{"formula": "ordered Ga0.5In1.5O3", "sg": "Pm, monoclinic", "case": "[100] axis strained uniaxially by +2%", "xc": "PBEsol", "mean atomic volume [Å³ per atom]": 12.5}
{"formula": "ZrSrN2", "sg": "P4/nmm, tetragonal", "case": "external pressure of 20 GPa", "xc": "r2SCAN", "mean atomic volume [Å³ per atom]": 14.9}
{"formula": "CsAsF6", "sg": "R-3, rhombohedral", "xc": "PBE", "remark": "doubtful", "mean atomic volume [Å³ per atom]": 19.7}
{"formula": "Nb2Se5", "sg": "I4/mmm, tetragonal", "xc": "SevenNet-l3i5 (machine-learned potential)", "mean atomic volume [Å³ per atom]": 42.6}
{"formula": "TaGaO4", "sg": "P3121, trigonal", "xc": "LDA", "mean atomic volume [Å³ per atom]": 16.9}
{"formula": "Hg4SSeTe2", "sg": "P-42m, tetragonal", "xc": "Stillinger-Weber (force field)", "mean atomic volume [Å³ per atom]": 30.0}
{"formula": "Ca2BaF6", "sg": "P-3m1, trigonal", "xc": "PBE", "mean atomic volume [Å³ per atom]": 16.1}
{"formula": "Rb2PdAgF6", "sg": "Fm-3m", "xc": "PBEsol", "mean atomic volume [Å³ per atom]": 16.1}
{"formula": "hexagonal diamond Si", "sg": "P63/mmc, hexagonal", "case": "(0001)-plane biaxial strain: -2.25%", "lab value": "unstrained Si (Fd-3m): volume 20.02 Å³/atom (298 K, diffraction)", "xc": "MACE-MPA-0 (machine-learned potential)", "mean atomic volume [Å³ per atom]": 19.8}
{"formula": "CoRu7", "sg": "Amm2, orthorhombic", "case": "[001] axis strained uniaxially by -1%", "xc": "GFN1-xTB (tight binding)", "mean atomic volume [Å³ per atom]": 13.5}
{"formula": "Al2NP", "sg": "P3m1", "case": "at 15 GPa", "xc": "PET-OMat-S (machine-learned potential)", "mean atomic volume [Å³ per atom]": 13.6}
{"formula": "ellisite (Tl3AsS3)", "sg": "R3m", "case": "at 2 GPa", "lab value": "Tl3AsS3 (R3m) at ambient pressure: volume 26.41 Å³/atom (diffraction)", "xc": "rSCAN", "mean atomic volume [Å³ per atom]": 25.6}
{"formula": "NiFeB2", "sg": "Imma, orthorhombic", "xc": "PBEsol", "mean atomic volume [Å³ per atom]": 7.8}
{"formula": "Al2Ga2P3As", "sg": "Amm2, orthorhombic", "xc": "PBE", "mean atomic volume [Å³ per atom]": 21.5}
{"formula": "Sr3SiS", "sg": "P3m1, trigonal", "xc": "MACE-MPA-0 (machine-learned potential)", "mean atomic volume [Å³ per atom]": 35.8}
{"formula": "NiPtGeSi", "sg": "Pm, monoclinic", "case": "(001)-plane biaxial strain: +1.5%", "xc": "PBE", "mean atomic volume [Å³ per atom]": 14.8}
{"formula": "HfGeO4", "sg": "P-4m2, tetragonal", "lab value": "HfGeO4 (I41/a): volume 10.34 Å³/atom (diffraction)", "xc": "SevenNet-l3i5 (machine-learned potential)", "mean atomic volume [Å³ per atom]": 10.8}
{"formula": "SnHfGe2O8", "sg": "I-4m2, tetragonal", "xc": "LDA", "mean atomic volume [Å³ per atom]": 11.4}
{"formula": "Zn2SrAs2", "sg": "P-3m1, trigonal", "xc": "r2SCAN+D3(BJ)", "mean atomic volume [Å³ per atom]": 21.9}
{"formula": "ordered CdTe0.5Se0.5", "sg": "P-4m2, tetragonal", "case": "(001)-plane biaxial strain: -1.5%", "xc": "CHGNet 0.3.0 (machine-learned potential)", "mean atomic volume [Å³ per atom]": 32.8}
{"formula": "NiCoRu", "sg": "I4mm, tetragonal", "xc": "PET-OMat-S (machine-learned potential)", "mean atomic volume [Å³ per atom]": 11.8}
{"formula": "ordered Sc0.6In0.4N", "sg": "I4/mmm, tetragonal", "xc": "PET-MAD-S 1.6 (machine-learned potential)", "mean atomic volume [Å³ per atom]": 11.8}
{"formula": "ZnO", "sg": "P63/mmc", "lab value": "ZnO (P63mc): volume 11.90 Å³/atom (298 K, diffraction)", "xc": "SevenNet-l3i5+D3(BJ) (machine-learned potential)", "mean atomic volume [Å³ per atom]": 14.6}
{"formula": "PtNi3", "sg": "Imm2, orthorhombic", "xc": "MACE-MPA-0 (machine-learned potential)", "mean atomic volume [Å³ per atom]": 12.3}